BaCe2CoS5 (I4/mcm): calculated and measured properties

### Volume
| source | value | notes |
|---|---|---|
| r2SCAN meta-GGA | 23.45 Å³/atom | calculated |
| experiment | 23.47 Å³/atom | diffraction |